{"formula": "Sr2NiVO6", "sg": "P4/mmm", "xc": "PET-OMat-S (machine-learned potential)", "K_0 [GPa]": 130}
{"formula": "CsCl-type AlNi", "xc": "DFT (PBEsol)", "K_0 [GPa]": 173, "experimental value": "bulk modulus 166 GPa"}
{"formula": "ordered Sn0.25Si0.75", "sg": "P-4m2, no. 115", "case": "at the lattice parameters of GeSi3", "xc": "SevenNet-l3i5 (machine-learned potential)", "K_0 [GPa]": 102}
{"formula": "SnPbGe2", "sg": "P-4m2", "xc": "PET-OMat-S (machine-learned potential)", "K_0 [GPa]": 41}
{"formula": "ordered Hg0.25Zn0.75S0.5Se0.5", "sg": "P3m1, no. 156", "xc": "r²SCAN+D3(BJ)", "K_0 [GPa]": 68}
{"formula": "AlBAsSb", "sg": "Pmm2, no. 25", "xc": "PET-OMat-S (machine-learned potential)", "K_0 [GPa]": 75}
{"formula": "NiIr3Si8", "sg": "Pmmm, no. 47", "xc": "MACE-MPA-0 (machine-learned potential)", "K_0 [GPa]": 178}
{"formula": "ordered Ta0.5Nb0.5C", "sg": "Ama2, no. 40", "xc": "PET-OMAD-S (machine-learned potential)", "K_0 [GPa]": 264}
{"formula": "LiNiF3", "sg": "Pm-3m, no. 221", "xc": "MACE-MPA-0 (machine-learned potential)", "K_0 [GPa]": 94}
{"formula": "V2O2Se", "sg": "I4/mmm", "xc": "MACE-MPA-0 (machine-learned potential)", "K_0 [GPa]": 146}
{"formula": "Al4B4Sb5As3", "sg": "P3m1", "xc": "MACE-MPA-0 (machine-learned potential)", "K_0 [GPa]": 74}
{"formula": "HgCd2S2Se", "sg": "P3m1, no. 156", "xc": "r2SCAN meta-GGA", "K_0 [GPa]": 57}
{"formula": "B2 AlCo", "sg": "Pm-3m, no. 221", "case": "at the lattice parameters of CoFe", "xc": "DFT (PBE)", "K_0 [GPa]": 185, "experimental value": "unstrained AlCo (Pm-3m): bulk modulus 162 GPa"}
{"formula": "CSi3", "sg": "P3m1, no. 156", "xc": "GFN1-xTB (tight binding)", "K_0 [GPa]": 115}
{"formula": "Ga2TlLa3In3", "sg": "P-6, no. 174", "xc": "PET-OMAD-S (machine-learned potential)", "K_0 [GPa]": 57}
{"formula": "ordered AlSb0.5As0.5", "sg": "P-4m2, no. 115", "xc": "PET-MAD-S 1.6 (machine-learned potential)", "K_0 [GPa]": 58}
{"formula": "ordered RuGe0.5Si0.5", "sg": "P2_1, no. 4", "xc": "DFT (PBE)", "K_0 [GPa]": 188}
{"formula": "Co3HfSi4", "sg": "Pm, no. 6", "xc": "MACE-MPA-0 (machine-learned potential)", "K_0 [GPa]": 173}
{"formula": "B2 NiMn", "sg": "Pm-3m", "xc": "MACE-MPA-0 (machine-learned potential)", "K_0 [GPa]": 159}
{"formula": "V4CN3", "sg": "Pm-3m, no. 221", "case": "at 7.5 GPa", "xc": "DFT (PBEsol)", "K_0 [GPa]": 374}
{"formula": "Ag2MgSiS4", "sg": "Pmn2_1, no. 31", "xc": "DFT (PBE)", "K_0 [GPa]": 55}
{"formula": "NiPtCo2", "sg": "Cmmm, no. 65", "xc": "EAM (force field)", "K_0 [GPa]": 195}
{"formula": "ordered Cs0.5K0.5Cl", "sg": "Cmcm, no. 63", "xc": "PET-MAD-S 1.6 (machine-learned potential)", "K_0 [GPa]": 16}
{"formula": "rock-salt VN", "sg": "Fm-3m, no. 225", "xc": "DFT (PBE)", "K_0 [GPa]": 319, "experimental value": "VN (Fm-3m): bulk modulus 267.7 GPa (film, from elastic constants measured by line-focus acoustic microscopy)"}
{"formula": "WC-type NbN", "sg": "P-6m2", "xc": "DFT (PBEsol)", "K_0 [GPa]": 339, "experimental value": "NbN (hexagonal epsilon-NbN, P63/mmc): bulk modulus 373.3 GPa (ceramic, 300 K, ultrasonic interferometry)"}
{"formula": "AsSbSe2Te", "sg": "R3m, no. 160", "xc": "DFT-LDA", "K_0 [GPa]": 52}
{"formula": "zinc-blende ZnS", "sg": "F-43m, no. 216", "xc": "Stillinger-Weber (force field)", "K_0 [GPa]": 79, "experimental value": "bulk modulus 76 GPa (cubic ZnS type, mean cation polyhedral modulus, equals crystal's by symmetry)"}
{"formula": "Al5N3P2", "sg": "R-3m, no. 166", "xc": "PET-OMat-S (machine-learned potential)", "K_0 [GPa]": 162}
{"formula": "NiZrHf2Si4", "sg": "Pm, no. 6", "xc": "MACE-MPA-0 (machine-learned potential)", "K_0 [GPa]": 137}
{"formula": "AlIn4N3Sb2", "sg": "Cm, no. 8", "xc": "PET-OMat-S (machine-learned potential)", "remark": "doubtful: it relaxed to a cell whose proportions differ from the given one's by over 8%", "K_0 [GPa]": 42}
{"formula": "fcc Ni", "xc": "DFT (PBE)", "K_0 [GPa]": 198, "experimental value": "bulk modulus 176 GPa (fcc, polycrystal)"}
{"formula": "rock-salt SnTe", "sg": "Fm-3m", "xc": "rev-vdW-DF2", "K_0 [GPa]": 40, "experimental value": "bulk modulus 37.8 GPa (isotropic average of measured elastic constants)"}